First-principles data

1. Li2NbSbO6 (space group R-3), lattice fixed to that of Li2NbBiO6: HSE06 theoretical band gap 4.12 eV
2. Co-Pd-Ni compound CoPdNi2 (space group R3m), biaxial ε∥ = +2.4%, (0001) plane: LDA+SOC theoretical band gap 0.00 eV
3. wurtz-stannite AgCd2GaS4: PBEsol theoretical band gap 1.02 eV; vs lab value: band gap = 2.28 eV (single crystal, 297 K, optical absorption edge)
4. titanium palladium germanide (TiPdGe) (space group P-6m2): HISS+SOC theoretical band gap 0.00 eV
5. Li2AgAsS4 (space group I-42m), biaxial ε∥ = +3%, (100) plane: PBEsol theoretical band gap 1.27 eV
6. Rh-Sn-Pb compound Rh4Sn7Pb (space group P-43m): HSE06 theoretical band gap 0.00 eV
7. Nb2VMo (space group Fm-3m): BLYP theoretical band gap 0.00 eV
8. SrCd3O4 (space group Pm-3m): PBEsol theoretical band gap 0.00 eV
9. T-YNbO4: optPBE-vdW theoretical band gap 3.82 eV; vs lab value: YNbO4 (monoclinic fergusonite, C2/c): band gap = 4.55 eV (powder, UV-vis diffuse reflectance)
10. YInSc2Al2N6 (space group Cm): HSE06 theoretical band gap 2.20 eV
11. potassium palladium oxide (K2PdO2) (space group Cmc21): DD-RSH-CAM theoretical band gap 5.31 eV
12. chalcopyrite ZnSiN2, under 5 GPa pressure: HSE06 theoretical band gap 4.67 eV
13. CaLaZn4 (space group Imm2): HSE06 theoretical band gap 0.00 eV
14. InAl3BAs5 (space group R3m): HSE06 theoretical band gap 0.22 eV
15. ZnScGaS3Te (space group P1): HISS theoretical band gap 3.21 eV
16. Ca2AgO6I (space group R3), +4.5% uniaxial strain along [1-100], other dimensions held: r2SCAN-L theoretical band gap 1.44 eV